{"formula": "orthorhombic SrCu2O3", "sg": "Cmmm", "case": "neutral missing Sr atom, 36-atom cell, from the pure elements", "xc": "SevenNet-l3i5 (machine-learned potential)", "ΔE_f [eV]": 5.82}
{"formula": "rhombohedral Lu2ScAlO6", "sg": "R3", "xc": "DFT (PBEsol)", "remark": "doubtful", "average electron effective mass [m₀]": 1.96}
{"formula": "rhombohedral Li2SnWO6", "sg": "R3", "case": "neutral missing W atom, 40-atom cell", "xc": "DFT (PBEsol)", "remark": "doubtful", "net spin magnetization integrated over the cell [μB]": 6.001}
{"formula": "monoclinic AlGa3O6", "sg": "Cm", "xc": "DFT (PBEsol)", "theoretical band gap [eV]": 2.63, "experiment": "Al0.5Ga1.5O3 (alloy, monoclinic beta, C2/m): band gap = 5.15 eV (film, XPS energy loss onset)"}
{"formula": "rhombohedral Bi", "sg": "R-3m", "case": "neutral O interstitial, 32-atom cell", "xc": "DFT (PBE)", "density of states N(E) averaged over approximately E_F ± 0.4 eV [states/eV per atom]": 0.273}
{"formula": "WMoSe4", "sg": "P-6m2", "case": "Al substituting for Mo, 1 in 4", "xc": "DFT (PBE)", "remark": "doubtful: it includes the strain energy of another functional's geometry", "substitution energy [eV]": 2.76}
{"formula": "Bi3Sb3Se5S4", "case": "nanosheet", "xc": "PW91", "remark": "doubtful: it includes the strain energy of another functional's geometry", "mixing enthalpy ΔH_mix with respect to BiSbS3 and BiSbSe3 in the same 2D structure [meV per atom]": 0.403}
{"formula": "LiPt2Sn", "sg": "P63/mmc", "case": "In substituting for Li, 1 in 8", "xc": "DFT (PBE)", "substitution energy [eV]": 0.23}
{"formula": "rhombohedral Hf3Si3N8", "sg": "R3", "case": "Ga-for-Si substitution, 1 in 6", "xc": "DFT (PBEsol)", "average bond length at the dopant site (4 nearest neighbors) [Å]": 2.001, "relative variation of the volume per atom [%]": -1.938}
{"formula": "rhombohedral YLuO3", "sg": "R3c", "xc": "DFT (PBEsol)", "remark": "doubtful", "c [Å]": 14.83, "average distance between Lu and its 6 nearest neighbours [Å]": 2.229}
{"formula": "monoclinic Ti4CN3", "sg": "C2/m", "case": "(010) face, 4.5 Å film", "xc": "SevenNet-0 (machine-learned potential)", "surface energy σ [J/m^2]": 2.88}
{"formula": "TiGeSb", "sg": "P4/nmm", "xc": "SevenNet-0 (machine-learned potential)", "V/N [A^3/atom]": 19.1, "experiment": "volume = 18.76 Å³/atom (295 K, diffraction)"}
{"formula": "tetragonal Li2Ga2SiGe", "sg": "P-4m2", "case": "neutral Ge on the Ga site, 24-atom cell, from the pure elements", "xc": "DFT (PBEsol)", "ΔE_f [eV]": 0.80}
{"formula": "Rh3Co4Ru5", "sg": "C2", "xc": "SevenNet-0 (machine-learned potential)", "Hill shear modulus [GPa]": 44.41, "E_Hill [GPa]": 124.9, "highest Γ-point phonon frequency of the simulation cell [cm-1]": 227.9, "mixing energy relative to RhCo3 and RhRu3 in the P-6m2 structure [meV per atom]": 76.01, "VRH Poisson's ratio": 0.406, "isotropic aggregate V_P [km/s]": 5.033}
{"formula": "CdGeAs2 (cadmium germanium diarsenide)", "case": "film with its surfaces parallel to the (110) planes, about 8 Å thick (on the ordered crystal's own axes)", "xc": "PBE+D3", "theoretical smallest direct gap [eV]": 0.833}
{"formula": "hexagonal SnGe", "sg": "P6_3/mmc", "case": "(10-10) face, 10.7 Å film", "xc": "DFT (r2SCAN)", "work function φ [eV]": 4.54}
{"formula": "WN", "sg": "P63mc", "xc": "WC", "density of states N(E) averaged over approximately E_F ± 0.4 eV [states/eV per atom]": 0.655}
{"formula": "theta-Al2Cu", "sg": "I4/mcm", "case": "Li substituting for Cu, 1 in 8", "xc": "DFT (LDA)", "density of states N(E) averaged over approximately E_F ± 0.4 eV [states/eV per atom]": 0.338}
{"formula": "rhombohedral Al5BN6", "sg": "R3", "case": "Ge-for-B substitution, 1 in 4", "xc": "DFT (LDA)", "theoretical width of the largest electronic gap close to E_F [eV]": 2.819, "theoretical energy of the lowest unoccupied state relative to the highest occupied state [eV]": 0.308}
{"formula": "Mg2Ge", "case": "(111) film, about 11 Å thick", "xc": "DFT (PBE)", "ionization energy [eV]": 3.30}
{"formula": "chalcopyrite ZnSiAs2", "sg": "I-42d", "xc": "DFT (r2SCAN)", "bulk modulus K [GPa]": 77}
{"formula": "NbW2MoSe8", "sg": "Pmm2", "case": "neutral Se vacancy (next to 2 Nb and 1 W), 24-atom cell", "xc": "PBE+D3(BJ)", "average displacement of first-nearest-neighbor atoms away from the defect site [Å]": -0.110, "largest displacement magnitude among host-lattice atoms [Å]": 0.147}
{"formula": "PtNiGeSi", "sg": "Pmn21", "case": "(100) surface, 5.3 Å film", "xc": "DFT (PBE)", "density of states N(E) averaged over approximately E_F ± 0.2 eV [states/eV per atom]": 0.549}
{"formula": "trigonal HgMg3S2Se2", "sg": "P3m1", "case": "As-for-Se substitution (next to 1 Hg and 3 Mg), 25% As", "xc": "SCAN", "theoretical width of the largest electronic gap close to E_F [eV]": 0.666, "theoretical energy of the lowest unoccupied state relative to the highest occupied state [eV]": 0.000}